Computed values

- InAlBSb3 (Cm), (010) facet, 6.2 Å slab: PBEsol surface energy 0.6 J/m2
- Fe5Pt5Pd2, (100) slab, thickness: approx. 12 Å, indexing: ordered cell, substitution: Ni for outermost Fe: PBEsol net moment 1.3 μB/atom
- Rh4Co5 (I4/mmm), zinc dopant on a cobalt site (next to 8 Co and 4 Rh), on 1 of 15 sublattice sites: BEEF-vdW density of states within about 0.4 eV of the Fermi level 1.374 states/eV per atom, spin polarisation near the Fermi level -28.41 %, net spin moment of the cell 31.36 μB, largest spin moment on one atom 1.800 μB
- Na2CrF4 (P2_1/c), (010) facet, 9.4 Å slab: SCAN+rVV10 largest spin moment on one atom 3.720 μB
- ZrCoSi3 (Cmmm), (100) facet, 7.6 Å slab: r2SCAN surface energy 1.9 J/m2
- Rb2CdO2 (Pbcn), (001) facet, 9.4 Å slab: PBEsol ionization energy 3.2 eV
- CaLa5Au6 (Immm): r2SCAN density of states within about 0.4 eV of the Fermi level 0.766 states/eV per atom
- Sc3Pt2 (P-3m1), (10-10) facet, 7.9 Å slab: SCAN+rVV10 work function 4.0 eV
- AgCu3Au4Sn4 (C2/m), (010) surface, 13.1 Å film: PBEsol (remark: doubtful: the k-mesh, or the interpolation on it, may be too coarse) density of states within about 0.2 eV of the Fermi level 0.436 states/eV per atom
- SrScAg2 (P4/mmm), gold dopant on a silver site, on 1 of 16 sublattice sites: TM density of states within about 0.4 eV of the Fermi level 0.804 states/eV per atom
- double perovskite Ba2DySbO6: MACE-MPA-0 (machine-learned potential) volume 15 Å³/atom; vs observed: volume 14.98 Å³/atom (diffraction)
- Ti2NiAu (P4mm), (110) surface, 11.1 Å film: BEEF-vdW (remark: doubtful: it includes the strain energy of another functional's geometry) surface energy 1.6 J/m2
- Sc6Se5S (C2/m): SevenNet-l3i5 (machine-learned potential) bulk modulus 78 GPa
- YGa4 (Imma), (100) facet, 8.8 Å slab: PBEsol work function 4.0 eV
- LaCoN3 (P-1), (100) surface, 12.1 Å film: r2SCAN ionization energy 2.8 eV
- YPdGa2 (Cmcm), neutral yttrium-on-palladium antisite defect, 32-site supercell: r2SCAN mean outward shift of the defect site's first shell of neighbours 0.155 Å, largest shift of a host atom 0.285 Å
- BaPd2Au (R-3m), (10-10) facet, 6.7 Å slab: r²SCAN+SOC density of states within about 0.2 eV of the Fermi level 0.387 states/eV per atom
- Rb2CdF2Cl2, (100) slab, thickness: approx. 9 Å, indexing: ordered cell, substitution: Zn for outermost Cd: r2SCAN computed smallest direct gap 4.494 eV
- Nb6CP2 (C2/m), tantalum dopant on a niobium site (14-fold site), on 1 of 18 sublattice sites: r2SCAN lattice constant a 10.46 Å, lattice constant b 3.345 Å, lattice constant c 7.814 Å, mean distance from the doped site to its nearest neighbour 2.184 Å, change in volume per atom -0.069 %
- BaAs3 (P21/c), (110) surface, 9.9 Å film: TASK work function 3.1 eV
- Mn2Co3Al (Cmmm), (010) facet, 5.9 Å slab: r2SCAN density of states within about 0.2 eV of the Fermi level 0.682 states/eV per atom, spin polarisation near the Fermi level -33.04 %, largest spin moment on one atom 3.603 μB
- ordered In0.5Al0.5P0.5Sb0.5 (P3m1), neutral indium monovacancy, 36-site supercell: r2SCAN mean outward shift of the defect site's first shell of neighbours -0.415 Å, largest shift of a host atom 0.553 Å
- Th7Te12 (P-6), neutral tellurium monovacancy (site 3 of 4), 38-atom cell, Te-rich growth conditions: PBEsol defect formation energy 3.1 eV
- KGaS2 (Pna2_1): HSE06 computed band gap 3.9 eV